Calculated properties

Formula	Symmetry	System	Theory	Remark	Result	measured
NbTiN2	Pmma, orthorhombic	-	r²SCAN	-	resistivity ρ at 300 K 33.9 μΩ cm	-
Ca2Au2AsBi	P3m1	-	GGA-PBEsol	-	ΔEf -0.75 eV per atom	-
Te2P2S	R-3m, rhombohedral	-	PET-OMat-S+D3(BJ) (machine-learned potential)	-	elastic stiffness constant C44 40.46 GPa; νH 0.184	-
ScLuLa2O6	P-6m2, hexagonal	-	r²SCAN	-	static k value 17.1	-
silicon(IV) oxide (SiO2)	P-3m1, trigonal	-	rev-vdW-DF2	without LO-TO splitting	top zone-centre optical mode 822 cm^-1	SiO2 (P42/mnm): highest zone-centre phonon 966.2 cm⁻¹ (Raman)
In2HgTeSe3	Cm, monoclinic	-	AM05	doubtful	mh* (harmonic average over directions) 0.180 m_0	-
BVO4	I4_1/amd, tetragonal	-	r²SCAN	-	bulk modulus B 281 GPa	-
ordered Ga0.5Al0.5Sb	P3m1, trigonal	+1% strain applied along the [0001] axis	M08-HX	-	computed min. direct gap 3.210 eV	-
La2Ti2GeO9	C2/m	-	GGA-PBEsol	-	cell volume per atom 12.6 Å3/atom	-
NaIH6	R-3m, rhombohedral	-	HSE	-	ΔEf 0.82 eV per atom	-
Ti4Ag	I4/mmm, tetragonal	in the AgAl4 lattice	GGA-PBEsol	-	average DOS within approximately ±0.2 eV of the Fermi level 1.235 states/eV per atom	-
CsOsF6	R-3m	-	GGA-PBEsol	doubtful	mh* (harmonic average over directions) 9.192 m_0	-
CdCaNH	P6_3mc, hexagonal	-	SevenNet-0 (machine-learned potential)	-	Hill-averaged shear modulus GH 23.03 GPa; E_VRH 60.27 GPa; elastic stiffness constant C11 119.7 GPa; elastic stiffness constant C12 38.34 GPa; elastic stiffness constant C13 31.84 GPa; elastic stiffness constant C33 59.17 GPa	-
Zn5Cu4	I4/mmm	-	SG4	-	cell volume per atom 12.6 Å3/atom	-
MnGaGe	Fmmm	-	vdW-DF-cx	-	average DOS within approximately ±0.4 eV of the Fermi level 0.595 states/eV per atom; near-EF spin polarization -3.13 %	-
Pb2MgI6	C2/m, monoclinic	-	GLLB-SC	-	mh* (harmonic average over directions) 0.746 m_0	-
4H-carborundum	-	-3.6% (0001) biaxial strain	EDIP (force field)	-	cell volume per atom 9.8 Å3/atom	unstrained SiC (24-layer polytype, R3m): volume 10.37 Å³/atom (diffraction)
rhombohedral tungsten(IV) sulfide	-	[11-20]–[1-100] shear strain: +3.6%	r2SCAN+D3(BJ)	-	strain energy 7.190 meV/atom; σ_shear 3.558 GPa	-
SnZnNa2STe3	Cm, monoclinic	in the Ag2ZnSnSTe3 lattice	HSE	-	computed band-gap energy 1.24 eV	-
Ba3CdO4	Cmmm	-	MACE-MPA-0 (machine-learned potential)	-	lowest zone-center optical phonon frequency (negative if imaginary) -108.5 cm^-1	-
ZnAgPt2	Pmmm, orthorhombic	-	GGA-PBEsol	without LO-TO splitting	top zone-centre optical mode 202 cm^-1	-
Fe2Y2CSi2	C2/m, monoclinic	P = 3 GPa	GGA-PBEsol	-	cell volume per atom 14.6 Å3/atom	-
ordered In0.2Ga0.2Al0.6As	R3m, rhombohedral	-	HISS	-	computed band-gap energy 1.64 eV	-
NaAsSe2	R3m, rhombohedral	-	GGA-PBEsol	-	bulk modulus B 45 GPa	-